First-principles data

With r2SCAN+D4+SOC, we obtain for Cs3RbAu2P2 (Pm) a V/N of 33.7 A^3/atom. In experiments on ZnGeP2 (I-42d), the volume is 20.05 Å³/atom (diffraction). Calculations on chalcopyrite-type ZnGeP2 with DFT-LDA yield a V/N of 19.4 A^3/atom. With BEEF-vdW, we obtain for half-Heusler ScPtSb a V/N of 22.0 A^3/atom. With DFT (PBEsol), we obtain for Pb3Sn2S3Se2 (R3m) a V/N of 25.9 A^3/atom.